Calculated properties

Task: estimate the r2SCAN+D3(BJ) result for Sb2Si3S9 (space group P63/m) (under biaxial strain of -1% in the (0001) plane).
Answer: hole mass (harmonic mean over directions) 2.991 m_e, energy relative to the unstrained cell 0.999 meV/atom and mean in-plane stress, positive in tension -0.587 GPa

Q: What does PBEsol give for ordered Cs0.5Rb0.25K0.25CdP (space group C2/m) (under biaxial strain of -1% in the (010) plane)?
A: The hole mass (harmonic mean over directions) is 0.082 m_e, the energy relative to the unstrained cell is 1.455 meV/atom and the mean in-plane stress, positive in tension is -0.666 GPa.

Task: estimate the r²SCAN result for CsKCa2Sb2 (space group P4mm) (remark: doubtful).
Answer: hole mass (harmonic mean over directions) 1.116 m_e

Q: What does HSE06 give for NaFeF6 (space group R-3)?
A: The hole mass (harmonic mean over directions) is 4.225 m_e and the largest spin moment on one atom is 2.758 μB.

Q: What does r²SCAN give for Cs2AlH5 (space group P4/mmm)?
A: The hole mass (harmonic mean over directions) is 1.048 m_e.

Task: estimate the r2SCAN+D3(BJ)-ATM result for Cs2KHS2O8 (space group C2/m) (remark: doubtful).
Answer: hole mass (harmonic mean over directions) 5.844 m_e

Task: estimate the vdW-DF2 result for MgPb3Sn2Te6 (space group P3m1).
Answer: hole mass (harmonic mean over directions) 0.154 m_e

Task: estimate the PBEsol result for BaCaPCl (space group R3m).
Answer: hole mass (harmonic mean over directions) 0.839 m_e, shear modulus (Hill average) 16.56 GPa, Young's modulus (Hill average) 42.65 GPa, elastic constant C11 60.27 GPa and elastic constant C12 24.58 GPa

Task: estimate the HLE16 result for Ca4Bi2O (space group I4/mmm) (+1.2% shear strain between [001] and [100]).
Answer: hole mass (harmonic mean over directions) 0.254 m_e

Q: What does WC give for BaSBr (space group C2/m)?
A: The hole mass (harmonic mean over directions) is 2.741 m_e.

Task: estimate the HSE06 result for CdAs2 (space group Pna21) (remark: doubtful).
Answer: hole mass (harmonic mean over directions) 0.594 m_e
When CdAs2 (I4122) is measured, the hole mass is 0.346 m_e (in the basal plane, cyclotron resonance).

Task: estimate the LDA result for Cu2HgSiS4 (space group I-42m).
Answer: hole mass (harmonic mean over directions) 0.352 m_e

Q: What does MS0 give for Pb2GeO4 (space group I4/mmm) (remark: doubtful)?
A: The hole mass (harmonic mean over directions) is 0.879 m_e.

Task: estimate the MS-PBEl result for C24H16F4I2N2 (space group P-1).
Answer: hole mass (harmonic mean over directions) 2.981 m_e

Q: What does rev-vdW-DF2 give for Y3InTe6 (space group R3m) (remark: doubtful: the gap is so narrow that the bands may be inverted)?
A: The hole mass (harmonic mean over directions) is 0.477 m_e.

Task: estimate the HSE06+D3(BJ) result for C20H20S2 (space group P-1) (P = 2 GPa) (remark: doubtful).
Answer: hole mass (harmonic mean over directions) 2.075 m_e